Simulation summary

When tetragonal BaTiO (I4/mmm) is calculated with r²SCAN, the average volume per atom is 19.9 Å³/atom.
In experiments on SrCr2O4 (Pmmn), the volume is 12.51 Å³/atom (diffraction). When α-SrCr2O4 is calculated with r2SCAN+U, the average volume per atom is 12.6 Å³/atom.
As measured, TaIr (Pmma) has a volume of 15.47 Å³/atom (diffraction). We ran r2SCAN+rVV10 on TaIr (P4/mmm) and found that its average volume per atom is 15.7 Å³/atom.
We ran r2SCAN+rVV10 on rhombohedral B2O2S (R-3c) and found that its average volume per atom is 15.2 Å³/atom.
When orthorhombic MoS (molybdenum monosulfide) (Pnma) is calculated with r2SCAN+rVV10, the average volume per atom is 14.5 Å³/atom.
As measured, CaC2 (P-1) has a volume of 16.32 Å³/atom (diffraction). When monoclinic CaC2 (calcium dicarbide) (C2/m) is calculated with r²SCAN, the average volume per atom is 14.5 Å³/atom.
When Cd3InCr8AsS15 (Pm) is calculated with r²SCAN, the average volume per atom is 19.6 Å³/atom.
When triclinic PtWCl6 (P-1) is calculated with r2SCAN+rVV10, the average volume per atom is 25.4 Å³/atom.
We ran r2SCAN+rVV10 on PbAu2O4 (P21/m) (no spin) and found that its average volume per atom is 17.5 Å³/atom.
When monoclinic Ti2NbO5 (C2) is calculated with r2SCAN+U, the average volume per atom is 10.9 Å³/atom.
We ran r2SCANh on monoclinic Pd2TiO6 (P2/m) and found that its average volume per atom is 10.3 Å³/atom.
When cubic LiBeTiF7 (P2_13) is calculated with r2SCAN+U, the average volume per atom is 14.4 Å³/atom.
When orthorhombic TiW3Si2 (Fmm2) is calculated with r²SCAN, the average volume per atom is 14.5 Å³/atom.
When orthorhombic Na3Mn2P3 (Cmcm) is calculated with r²SCAN, the average volume per atom is 18.3 Å³/atom.
When triclinic ordered InTe0.5Se2.5 (P1) is calculated with r2SCAN+rVV10, the average volume per atom is 29.1 Å³/atom.
Experimentally, LiInF4 (Pbcn) has a volume of 11.54 Å³/atom (diffraction). When monoclinic LiInF4 (P2/c) is calculated with r²SCAN, the average volume per atom is 11.4 Å³/atom.